Calculations on Na3BiS4 [I-43m] with PET-MAD-S 1.6+D3(BJ) (machine-learned potential) (remark: without LO-TO splitting) yield a highest zone-center phonon frequency of 333 cm-1.
Calculations on lead telluride [P6₃/mmc, #194] (+2.4% biaxial strain in the (11-20) plane, other dimensions held) with MACE-MPA-0 (machine-learned potential) (remark: without LO-TO splitting) yield a highest zone-center phonon frequency of 96 cm-1. Experiment gives unstrained PbTe (rocksalt, Fm-3m) a highest zone-centre phonon of 25.81 cm⁻¹ (single crystal, 100 K, inelastic neutron scattering).